First-principles data

| Crystal | Space group | System | Functional | Remark | Result | observed |
|---|---|---|---|---|---|---|
| W₃MoSSe₇ | P3m1 | substitutional rhenium on the tungsten site (Re_W) (site 3 of 3), on 1 of 9 sublattice sites | PBE+D3(BJ) | - | substitution energy 1.36 eV | - |
| Ni₂Si (dinickel silicide) | Fm3̄m | (110) facet, thickness t = 16.9 Å | PBEsol | - | DOS near EF (about ±0.2 eV) 0.577 states/eV per atom | - |
| InGa3Se4 | P21/m | neutral Ga vacancy (site 2 of 3), 32-atom cell | PBE+D3(BJ) | doubtful | total spin magnetic moment of the cell 0.409 Bohr magnetons; largest single-site spin moment (m_max) 0.050 Bohr magnetons | - |
| Ta4ZnNiSe10 | - | sheet | PBEsol | doubtful | E_vac − EF 4.78 eV | - |
| Al2SeS | P-6m2 | Zn substituting for Al (next to 1 Al and 3 S), 1 in 16 | PBE+D3(BJ) | - | cell length a 3.661 Å; c-axis lattice parameter 15.56 Å; mean dopant-site bond length (CN = 4) 2.400 Å; volume change per atom -1.433 % | - |
| CaZrSi₂ (010) surface | Amm2 | thickness t = 10.2 Å | PBE | - | surface energy σ 1.50 J/m2 | - |
| Ba3AlAs3 | Cmce | Cs substituting for Ba (7-fold site), 1 in 12 | PBE | doubtful: it includes the strain energy of another functional's geometry | substitution energy 2.01 eV | - |
| TaNb₃N₄ (112̄0) surface | P6̄m2 | thickness t = 7.4 Å | SevenNet-l3i5 (machine-learned potential) | - | surface energy σ 1.86 J/m2 | - |
| K₃P (tripotassium phosphide) | P6₃/mmc | neutral phosphorus monovacancy (V_P), 24-atom simulation cell | LDA | doubtful | total spin magnetic moment of the cell 0.179 Bohr magnetons; largest single-site spin moment (m_max) 0.003 Bohr magnetons | - |
| 1T-titanium(IV) selenide | P3̄m1 | 2D form, thickness of 2 layers | rev-vdW-DF2 | - | DOS near EF (about ±0.2 eV) 0.306 states/eV per atom | - |
| MoP2 | Cmc21 | (010) surface, 11.2 Å film | WC | - | DOS near EF (about ±0.2 eV) 0.256 states/eV per atom | - |
| NbAsP | C2/m | neutral antisite arsenic on the niobium sublattice (As_Nb), 36-atom simulation cell | optB88-vdW | - | DOS near EF (about ±0.4 eV) 0.251 states/eV per atom | - |
| YInN₂ | P3̄m1 | substitutional oxygen on the nitrogen site (O_N) (next to 3 In and 3 Y), 5.56% O substitution | LAK | - | calculated largest energy gap near the Fermi level 1.464 eV; calculated E_LUMO − E_HOMO 0.000 eV | - |
| C49 titanium disilicide (100) surface | Cmcm | thickness t = 5.3 Å | r2SCAN | - | DOS near EF (about ±0.2 eV) 0.710 states/eV per atom | - |
| Nb3VO8 | Immm | - | HSEsol | - | largest single-site spin moment (m_max) 2.253 Bohr magnetons | - |
| tetragonal γ-lithium aluminium oxide (001) surface | - | thickness t = 7.8 Å | HSE06@PBE | - | calculated min. direct gap 5.471 eV | - |
| ZnO (zinc monoxide) | - | (101̄0) facet, thickness t = 11.4 Å | PBE0@PBE | - | E_vac − E_CBM 4.53 eV | electron affinity 4.6 eV ((10-10) face) |
| tetragonal perovskite potassium metaniobate | - | - | HSEsol | - | calculated largest energy gap near the Fermi level 2.843 eV; calculated E_LUMO − E_HOMO 2.843 eV | - |
| AlVC₂ (112̄0) surface | R3m | thickness t = 9.8 Å | PBEsol | - | ionisation energy 4.62 eV | - |
| Bi₃SbTe₆ | Cm | 2D form, 1L | PBE+D3(BJ) | - | E_vac − E_CBM 4.28 eV | - |
| Ta₂O₅ (ditantalum pentoxide) | Cmmm | (110) facet, thickness t = 3.7 Å | PBEsol | - | surface energy σ 0.64 J/m2 | - |
| 3R-moly disulfide | - | 2D form, thickness of 3 layers | LDA | - | calculated min. direct gap 1.678 eV | - |
| KNaH2 | P4/mmm | - | LDA | - | average volume per atom 16.9 Å3/atom | - |
| Zn2SeS | P-4m2 | neutral Li interstitial, under +2% of biaxial strain in the (001) plane, 32-atom cell, from the pure elements | PBE | doubtful: it includes the strain energy of another functional's geometry | defect formation enthalpy ΔHf 0.95 eV | - |
| AuCuAl₄ (100) surface | I422 | thickness t = 6.1 Å | PET-OMat-S (machine-learned potential) | - | surface energy σ 0.96 J/m2 | - |
| W₆C₅ (110) surface | C2/m | thickness t = 13.1 Å | PBE | - | calculated band-gap energy 0.00 eV | - |
| Y₃InN₄ | Pmmm | - | LDA | - | calculated largest energy gap near the Fermi level 0.671 eV; calculated E_LUMO − E_HOMO 0.671 eV | - |
| NiPtAl₁₄ | Cmmm | - | r2SCAN | - | DOS near EF (about ±0.4 eV) 0.333 states/eV per atom; mixing energy relative to NiAl₇ and PtAl₇ in the C2/m structure 1.964 meV/atom | - |
| Ba2Li2CS | P-6m2 | (11-20) surface, 4.1 Å film | PET-MAD-S 1.6 (machine-learned potential) | - | surface energy σ 0.37 J/m2 | - |
| Zn₃SSeTe | P3m1 | neutral zinc monovacancy (V_Zn) (next to 1 S and 3 Se), 36-atom simulation cell | PBE | doubtful | total spin magnetic moment of the cell 0.000 Bohr magnetons | - |
| YInP₂ (112̄0) surface | R3̄m | thickness t = 4.0 Å | PBE | - | E_vac − E_CBM 3.67 eV | - |
| GaAl₅P₆ | Pm | neutral phosphorus self-interstitial (Pᵢ), 24-atom supercell, elemental reference states | PBEsol+D3(BJ) | doubtful: it includes the strain energy of another functional's geometry | defect formation enthalpy ΔHf 3.25 eV | - |